Computed values

Crystal, Symmetry, Case, Functional, Result, expt.
orthorhombic PbGeSTe, Pmmn, -, GGA-PBE, ρ 6.694 g cm⁻³; average nearest-neighbor distance ⟨dNN⟩ 2.914 angstrom; lattice parameter a 4.236 angstrom; cell length b 6.029 angstrom; c-axis length 8.537 angstrom; average Ge-site bond length (6 nearest neighbors) 2.949 angstrom, -
Mo2Pt2Cu, I4mm, -, GGA-PBE, ρ 14.50 g cm⁻³; average nearest-neighbor distance ⟨dNN⟩ 2.715 angstrom; lattice parameter a 2.737 angstrom; c-axis length 19.75 angstrom; average Pt-site bond length (12 nearest neighbors) 2.768 angstrom, -
orthorhombic tantala (Ta2O5), Pbam, -, GGA-PBE, ρ 5.844 g cm⁻³; average nearest-neighbor distance ⟨dNN⟩ 1.874 angstrom; lattice parameter a 5.769 angstrom; cell length b 12.05 angstrom; c-axis length 3.613 angstrom; shortest interatomic distance involving Ta 1.828 angstrom, Ta2O5 (orthorhombic): density 8.02 g/cm³ (theoretical density)
orthorhombic Ni2GeNb, Pmmn, -, GGA-PBE, ρ 8.630 g cm⁻³; average nearest-neighbor distance ⟨dNN⟩ 2.504 angstrom; lattice parameter a 3.994 angstrom; cell length b 5.148 angstrom; c-axis length 5.296 angstrom; average Nb-site bond length (6 nearest neighbors) 2.680 angstrom, -
Al4C2Ge, R3m, -, LDA, ρ 3.444 g cm⁻³; average nearest-neighbor distance ⟨dNN⟩ 2.106 angstrom; lattice parameter a 3.188 angstrom; c-axis length 33.61 angstrom; average Ge-site bond length (4 nearest neighbors) 2.890 angstrom, -
CrCuTe2, P4/mmm, -, GGA-PBEsol, ρ 7.355 g cm⁻³; average nearest-neighbor distance ⟨dNN⟩ 2.754 angstrom; lattice parameter a 3.898 angstrom; c-axis length 5.509 angstrom; average Cr-site bond length (6 nearest neighbors) 2.756 angstrom, -
cubic ordered Rb0.5Li0.5Ti2O4, F-43m, -, GGA-PBE, ρ 3.914 g cm⁻³; average nearest-neighbor distance ⟨dNN⟩ 2.064 angstrom; lattice parameter a 8.875 angstrom; average Rb-site bond length (4 nearest neighbors) 2.334 angstrom, -
hexagonal Na6NAs, P-6m2, -, GGA-PBEsol, ρ 2.260 g cm⁻³; average nearest-neighbor distance ⟨dNN⟩ 2.655 angstrom; lattice parameter a 4.799 angstrom; c-axis length 8.357 angstrom; mean radius of the first coordination shell around the sodium site 2.950 angstrom, -
simple cubic antimony, -, -, GGA-PBE, ρ 6.685 g cm⁻³; average nearest-neighbor distance ⟨dNN⟩ 3.116 angstrom; lattice parameter a 3.116 angstrom; shortest interatomic distance involving Sb 3.116 angstrom, "a = 3.16 Å (diffraction); Sb (α, R-3m): density 6.68 g/cm³"
orthorhombic ordered NiGe0.5Si0.5, Pmn21, -, GGA-PBEsol, ρ 7.263 g cm⁻³; average nearest-neighbor distance ⟨dNN⟩ 2.295 angstrom; lattice parameter a 3.363 angstrom; cell length b 5.257 angstrom; c-axis length 5.642 angstrom; average Ni-site bond length (10 nearest neighbors) 2.507 angstrom, -
L10 AuCu, -, -, GGA-PBE, ρ 14.42 g cm⁻³; average nearest-neighbor distance ⟨dNN⟩ 2.725 angstrom; lattice parameter a 2.876 angstrom; c-axis length 3.628 angstrom; average Au-site bond length (12 nearest neighbors) 2.775 angstrom, "a = 2.8, c = 3.67 Å (X-ray diffraction); AuCu (tetra-auricupride, P4/mmm): density 15.03 g/cm³"
cubic perovskite magnesium titanate, -, -, GGA-PBEsol, ρ 3.631 g cm⁻³; average nearest-neighbor distance ⟨dNN⟩ 2.058 angstrom; lattice parameter a 3.802 angstrom; average Mg-site bond length (12 nearest neighbors) 2.688 angstrom, MgTiO3 (R-3): density 3.85 g/cm³
orthorhombic PbSi3Ge4, Amm2, -, GGA-PBE, ρ 4.933 g cm⁻³; average nearest-neighbor distance ⟨dNN⟩ 2.468 angstrom; lattice parameter a 4.082 angstrom; cell length b 8.227 angstrom; c-axis length 11.67 angstrom; average Pb-site bond length (4 nearest neighbors) 2.656 angstrom, -
orthorhombic Ga3CeO4, Amm2, at p = 15 GPa, GGA-PBE, ρ 7.061 g cm⁻³; average nearest-neighbor distance ⟨dNN⟩ 2.050 angstrom; average Ga-site bond length (4 nearest neighbors) 2.087 angstrom, -
B2 lithium auride, -, -, GGA-PBEsol, ρ 11.80 g cm⁻³; average nearest-neighbor distance ⟨dNN⟩ 2.651 angstrom; lattice parameter a 3.061 angstrom; average Li-site bond length (8 nearest neighbors) 2.651 angstrom, -
monoclinic ordered Hf0.25Zr0.75S2, C2/c, -, GGA-PBEsol, ρ 4.875 g cm⁻³; average nearest-neighbor distance ⟨dNN⟩ 2.507 angstrom; lattice parameter a 7.723 angstrom; cell length b 25.39 angstrom; c-axis length 6.217 angstrom; lattice angle β of the conventional cell 127.6 degrees, -
tetragonal Pb2HfRuO6, I4mm, -, GGA-PBEsol, ρ 10.05 g cm⁻³; average nearest-neighbor distance ⟨dNN⟩ 2.106 angstrom; lattice parameter a 5.697 angstrom; c-axis length 8.045 angstrom; average Ru-site bond length (6 nearest neighbors) 1.963 angstrom, -
trigonal ordered Ga0.5Al0.5As0.5Sb0.5, P3m1, -, rVV10, ρ 4.423 g cm⁻³; average nearest-neighbor distance ⟨dNN⟩ 2.565 angstrom; lattice parameter a 4.256 angstrom; c-axis length 7.022 angstrom; average As-site bond length (4 nearest neighbors) 2.567 angstrom, -
MgAgAs-type HoAuSn, -, biaxially strained by +1% in the (001) plane, GGA-PBEsol, ρ 10.64 g cm⁻³; average nearest-neighbor distance ⟨dNN⟩ 2.899 angstrom; smallest first-neighbour distance of tin 2.899 angstrom; d_max from Sn to its first coordination shell 2.899 angstrom; strain perpendicular to the (001) plane -0.901 %, -
ZrO2, Pca21, -, GGA-PBEsol, ρ 6.119 g cm⁻³; average nearest-neighbor distance ⟨dNN⟩ 2.060 angstrom; lattice parameter a 5.247 angstrom; cell length b 5.039 angstrom; c-axis length 5.060 angstrom; shortest interatomic distance involving Zr 2.029 angstrom, "a = 5.26, b = 5.068, c = 5.077 Å (diffraction, on the paper's own axes); ZrO2 (monoclinic, P21/c): density 5.73 g/cm³"
tetragonal LuAP (LuAlO3), I4/mcm, -, GGA-PBE, ρ 8.386 g cm⁻³; average nearest-neighbor distance ⟨dNN⟩ 1.949 angstrom; lattice parameter a 5.194 angstrom; c-axis length 7.339 angstrom; average Lu-site bond length (4 nearest neighbors) 2.269 angstrom, "LuAlO3 (perovskite, Pnma): density 8.3 g/cm³ (single crystal, Ce-activated)"
orthorhombic AgCo2Sn, Pmm2, -, GGA-PBEsol, ρ 10.02 g cm⁻³; average nearest-neighbor distance ⟨dNN⟩ 2.647 angstrom; lattice parameter a 4.358 angstrom; cell length b 5.341 angstrom; c-axis length 4.905 angstrom; average Co-site bond length (12 nearest neighbors) 2.718 angstrom, -
In5P2As3, Imm2, -, r²SCAN, ρ 5.225 g cm⁻³; average nearest-neighbor distance ⟨dNN⟩ 2.591 angstrom; lattice parameter a 4.262 angstrom; cell length b 21.32 angstrom; c-axis length 6.022 angstrom; average In-site bond length (4 nearest neighbors) 2.610 angstrom, -
rhombohedral ordered PbHf0.5Ti0.5O3, R3m, -, GGA-PBEsol, ρ 9.335 g cm⁻³; average nearest-neighbor distance ⟨dNN⟩ 2.061 angstrom; lattice parameter a 5.680 angstrom; c-axis length 14.07 angstrom; average Hf-site bond length (6 nearest neighbors) 2.074 angstrom, -